Simulation summary

Q: What does DFT (r2SCAN) give for monoclinic InGa$_5$N$_6$ [Cm]?
A: The theoretical minimum vertical band gap is 1.638 eV.

Q: What does DFT (PBEsol) give for orthorhombic Hf$_2$NbTi$_5$Si$_8$ [Pmm2] (-2.4% biaxial strain in the (010) plane)?
A: The N(E) within ~0.4 eV of E$_F$ is 0.595 states/eV per atom, the energy relative to the unstrained structure is 8.217 meV/atom and the average in-plane stress (tensile positive) is -3.115 GPa.

In experiments on Ta3Si (P42/n), the formation enthalpy is -154 kJ/mol (298 K).
Q: What does r²SCAN+SOC give for tetragonal Ta$_3$Si [P4$_2$/n] (remark: doubtful: it includes the strain energy of another functional's geometry)?
A: The E$_f$ is -0.49 eV per atom.

Task: estimate the DFT (PBE) result for GaAlP2 [P3m1].
Answer: cell volume per atom 20.9 Å3/atom

Q: What does PET-MAD-S 1.6 (machine-learned potential) give for rock-salt rubidium hydride (-0.75% biaxial strain in the (001) plane) (remark: without LO-TO splitting)?
A: The highest-frequency Γ mode without LO–TO splitting is 462 cm⁻¹.

Task: estimate the DFT (PBE) result for rhombohedral La$_2$PbHfO$_6$ [R-3] (+3% biaxial strain in the (0001) plane).
Answer: theoretical energy gap 2.44 eV

Task: estimate the hybrid DFT (HSE06) result for a two-dimensional crystal of Hf$_2$TiS$_6$.
Answer: theoretical minimum vertical band gap 1.428 eV

Task: estimate the DFT (PBEsol) result for KSr2AsI2 [P-6m2].
Answer: theoretical minimum vertical band gap 0.975 eV

Q: What does HSE06+D3(BJ) give for triclinic Ag$_2$MgHgAs$_2$S$_6$ [P1] (+1.5% uniaxial strain along [100], other dimensions held)?
A: The theoretical energy gap is 2.39 eV.

Q: What does DFT (PBEsol) give for tetragonal Ba$_4$Zr$_3$HfO$_{12}$ [P4/mmm]?
A: The cell volume per atom is 14.6 Å3/atom.

Task: estimate the PET-MAD-S 1.6 (machine-learned potential) result for orthorhombic WZrTi$_2$Si$_8$ [Amm2].
Answer: K$_0$ 140 GPa

Q: What does r²SCAN+rVV10 give for rhombohedral HfWCSi [R3m] (+0.8% biaxial strain in the (0001) plane)?
A: The N(E) within ~0.2 eV of E$_F$ is 0.210 states/eV per atom and the average v$_F$ is 3.568 10⁵ m/s.

Q: What does DFT (PBEsol) give for FeNiB2 [Amm2] (+2% uniaxial strain along [010], other dimensions held)?
A: The N(E) within ~0.2 eV of E$_F$ is 0.443 states/eV per atom, the average v$_F$ is 3.092 10⁵ m/s, the electron spin polarization in an energy window around E$_F$ is 6.36 %, the largest on-site spin moment is 0.999 μB and the applied uniaxial stress (σ > 0 for tension) is 7.162 GPa.

Task: estimate the RPBE result for a two-dimensional crystal of ordered Hf$_{0.6}$Zr$_{0.4}$S$_2$ (+1% uniaxial strain along a shortest lattice vector).
Answer: hole conductivity effective mass (directional harmonic mean) 0.266 mₑ

Q: What does DFT (PBEsol) give for NbCrP8 [C2] (on the lattice of VCrP8)?
A: The N(E) within ~0.2 eV of E$_F$ is 0.256 states/eV per atom.

Experiment gives YAlO3 (P63/mmc) a volume of 12.34 Å³/atom (diffraction).
Task: estimate the DFT (PBE) result for orthorhombic yttrium orthoaluminate (YAlO$_3$) [Pnma].
Answer: cell volume per atom 10.4 Å3/atom

Q: What does EAM (force field) give for CsCl-type CoFe?
A: The G$_{Hill}$ is 68.39 GPa, the isotropic Young's modulus in the Voigt–Reuss–Hill (VRH) scheme is 183.0 GPa, the elastic stiffness coefficient c$_{11}$ is 221.9 GPa, the elastic stiffness coefficient c$_{12}$ is 170.9 GPa and the elastic stiffness coefficient c$_{44}$ is 129.1 GPa.

Q: What does DFT-LDA give for Sr2PbSnF8 [P4mm]?
A: The theoretical minimum vertical band gap is 3.349 eV.

Experimentally, unstrained Mn2Sb (P4/nmm) has a saturation moment per atom of 0.627 μB (0 K, absolute saturation).
Task: estimate the DFT-LDA result for Mn2Sb [P4/nmm] (+2.25% shear strain between [001] and [110]) (remark: not the ground state).
Answer: net magnetic moment μ 1.53 μB/atom

Task: estimate the DFT (PBEsol) result for tetragonal MgGa$_2$GeN$_4$ [I-4] (-1.5% biaxial strain in the (110) plane).
Answer: softest optical mode frequency at q = 0 (negative if unstable) 199.7 cm⁻¹ and average electronic part of the relative permittivity 5.564

Task: estimate the DFT (PBE) result for tetragonal Ag$_2$PbGeSe$_4$ [I-4] (+2% uniaxial strain along [110], other dimensions held).
Answer: energy relative to the unstrained structure 1.724 meV/atom and applied uniaxial stress (σ > 0 for tension) 0.955 GPa

Task: estimate the optB88-vdW result for hexagonal Nb$_3$C$_2$ [P6$_3$/mmc] (on the lattice of Zr3C2).
Answer: N(E) within ~0.2 eV of E$_F$ 0.956 states/eV per atom

In the lab, C (P63/mmc) shows a = 2.461, c = 6.708 Å (graphite).
Q: What does rVV10 give for hexagonal graphite (carbon) (remark: doubtful)?
A: The lattice constant c is 6.733 Å.

Task: estimate the DFT (PBE) result for rhombohedral K$_4$Mg$_2$Ni$_6$Au [R-3m].
Answer: net magnetic moment μ 0.09 μB/atom

Q: What does rev-vdW-DF2 give for tetradymite-type Sb2SeTe2 [R-3m] (+1.5% uniaxial strain along [11-20])?
A: The energy relative to the unstrained structure is 1.188 meV/atom and the applied uniaxial stress (σ > 0 for tension) is 0.820 GPa.

Q: What does hybrid DFT (HSE06) give for Al4PAs3 [Amm2] (+0.75% biaxial strain in the (001) plane)?
A: The theoretical energy gap is 2.05 eV.

Q: What does DFT (r2SCAN) give for Cd3BiNAs2 [P-6m2] (at 6 GPa)?
A: The volume change is -8.123 %.

Task: estimate the DFT (PBE) result for PbF2 [Fm-3m] (+2.4% biaxial strain in the (001) plane, other dimensions held).
Answer: average nearest-neighbor distance 2.637 Å, shortest center-to-vertex distance in the Pb coordination polyhedron 2.637 Å and distance from lead to the furthest atom in its first coordination sphere 2.637 Å

Q: What does DFT (PBEsol) give for trigonal AsGa$_3$N$_4$ [P3m1]?
A: The softest optical mode frequency at q = 0 (negative if unstable) is -26.85 cm⁻¹.

Task: estimate the rigid-ion Morse (force field) result for rhombohedral ordered Mg$_{0.5}$Zn$_{0.5}$O [R3m] (-1.6% biaxial strain in the (0001) plane).
Answer: energy relative to the unstrained structure 4.552 meV/atom and average in-plane stress (tensile positive) -3.898 GPa

Task: estimate the DFT (PBE) result for trigonal Ru$_6$Rh$_7$Co [P3m1].
Answer: N(E) within ~0.4 eV of E$_F$ 1.217 states/eV per atom, electron spin polarization in an energy window around E$_F$ -0.95 % and largest on-site spin moment 1.525 μB

Task: estimate the DFT (PBEsol) result for monoclinic YScAlN$_3$ [Cm] (+1% uniaxial strain along [010]).
Answer: cell volume per atom 11.3 Å3/atom